compound  symmetry  system  functional  remark  result  experiment
Mg3HgS2Se2  Pmm2, No. 25  -  PBE0  -  calculated direct gap E_g,dir 2.945 eV  -
PbGeTe3  P-31m, No. 162  -  HSE06 hybrid DFT  -  DOS within ~0.4 eV of E_F 0.404 states/eV per atom  -
In2ScN3  P-3m1, No. 164  (0001) biaxial strain, ε = -2.25%  r2SCAN meta-GGA  -  average volume per atom 11.9 Å^3/atom  -
Be4Se3O  P-43m, No. 215  under uniaxial strain of +2% in the [110] direction  DFT-LDA  -  ΔE vs. the undeformed cell 2.873 meV atom⁻¹; longitudinal stress in uniaxial tension (+) or compression (−) 3.355 GPa  -
VTi  P2_1/m, No. 11  -  PET-OMat-S (machine-learned potential)  -  formation enthalpy 0.06 eV atom⁻¹  -
In4GaSb5  Imm2  +1.2% biaxial strain in the (001) plane  PET-OMAD-S (machine-learned potential)  -  ΔE vs. the undeformed cell 1.623 meV atom⁻¹; mean in-plane stress σ_∥ (positive = tensile) 0.652 GPa  -
MnRh  Pm-3m  +1.6% biaxial strain in the (110) plane  HSE06 hybrid DFT  without LO-TO splitting  maximum zone-center phonon frequency (no LO-TO splitting) 218 cm-1  -
Sn4AgIr  P4/mmm, No. 123  -  GGA-PBEsol  -  bulk elastic modulus 85 GPa  -
Sb2Se2Te  R3m, No. 160  under uniaxial strain of -1% in the [0001] direction  HSE06+D3(BJ)  -  calculated direct gap E_g,dir 0.411 eV; ΔE vs. the undeformed cell 0.382 meV atom⁻¹; longitudinal stress in uniaxial tension (+) or compression (−) -0.466 GPa  -
Cd3SrC4N8  R-3m, No. 166  -  r2SCAN meta-GGA  -  Γ-point frequency of the computational cell's topmost phonon branch 2085 cm-1; ΔE_mix vs. R-3m CdCN2 and R-3m SrCN2 15.25 meV atom⁻¹  -
NbMg4S4O  Cm, No. 8  -  MACE-MPA-0 (machine-learned potential)  doubtful: the cell and its end members may not have kept one structure  ΔE_mix vs. I4/m Mg4NbO5 and I4/m Mg4NbS5 102.2 meV atom⁻¹  -
Ti2TaMoNb2C6  C2  -  r2SCAN+rVV10+SOC  -  average volume per atom 10.6 Å^3/atom  -
In2ScYN4  P4/mmm, No. 123  -  r2SCAN meta-GGA  -  unit-cell edge length a 4.684 Å; c-axis lattice parameter 4.711 Å; D_calc 6.740 g/cm3; average nearest-neighbor distance 2.342 Å  -
HgCaSrP2  Cmc2_1, No. 36  -  EV93  -  effective mass of electrons 0.22 m_e  -
AlLu2ScO6  C2/m, No. 12  -  HSE06 hybrid DFT  -  calculated direct gap E_g,dir 5.527 eV  -
FrInS2  C2/c  -  r2SCAN meta-GGA  -  harmonic average of the effective mass of holes over crystal directions 1.468 m_e  -
Zn2InGa  P4/mmm  -  r2SCAN meta-GGA  -  D_calc 7.215 g/cm3; average nearest-neighbor distance 2.842 Å; average Zn-site bond length (12 nearest neighbors) 2.954 Å  -
Co7Mn  Fm-3m, No. 225  -  GGA-PBEsol  -  net spin moment 1.47 μB per atom  -
NiRh5  P4/mmm, No. 123  external pressure of 4 GPa  r2SCAN meta-GGA  -  DOS within ~0.2 eV of E_F 1.335 states/eV per atom  -
Al2Ir3Zr2  R-3m, No. 166  -  GGA-PBEsol  -  average volume per atom 17.2 Å^3/atom  -
Ni3Ca2As  R-3m, No. 166  -  r2SCAN meta-GGA  -  average volume per atom 15.8 Å^3/atom  -
Cd2SnSiP4  I-4  -  PET-OMat-S (machine-learned potential)  -  C44 45.59 GPa; Hill-averaged Poisson ratio 0.278; polycrystalline longitudinal elastic wave velocity v_l 4.977 km/s; transverse wave speed c_T in a polycrystalline solid 2.761 km/s; Debye temperature Θ_D from the average sound velocity 318.1 K  -
Al2Mo3Ti2Ta  C2, No. 5  -  SevenNet-l3i5 (machine-learned potential)  -  bulk elastic modulus 168 GPa  -
TaRb2F4  Fmmm, No. 69  -  HSE06 hybrid DFT  -  calculated electronic band gap 0.00 eV  -
AgW7  C2/m, No. 12  -  EAM (force field)  -  lowest Γ-point phonon frequency excluding acoustic modes (imaginary reported as negative) 111.8 cm-1  -
cuprite (Cu2O)  -  external pressure of 4 GPa  GGA-PBEsol  -  average volume per atom 12.2 Å^3/atom  Cu2O (Pn-3m) at ambient pressure: volume = 12.96 Å³/atom (diffraction)
Hf2PS2  R-3m, No. 166  -  HSE06+D3(BJ)  -  average volume per atom 19.4 Å^3/atom  -
CaLiN  P4_2/mmc, No. 131  -  PET-MAD-S 1.6 (machine-learned potential)  -  bulk elastic modulus 67 GPa  -
K2TeO4  I4/mmm, No. 139  -  r2SCAN meta-GGA  -  formation enthalpy -1.54 eV atom⁻¹  -
B4N2PAs  P3m1, No. 156  strained +2.25% in shear between [11-20] and [0001]  GFN1-xTB (tight binding)  -  calculated direct gap E_g,dir 0.291 eV  -
Ag2TiSb  P4/mmm, No. 123  -  PET-OMAD-S (machine-learned potential)  -  bulk elastic modulus 102 GPa  -
Mg5S4Te  I-4m2, No. 119  (001) biaxial strain, ε = +1.5%  SevenNet-0 (machine-learned potential)  -  lowest Γ-point phonon frequency excluding acoustic modes (imaginary reported as negative) 53.64 cm-1  -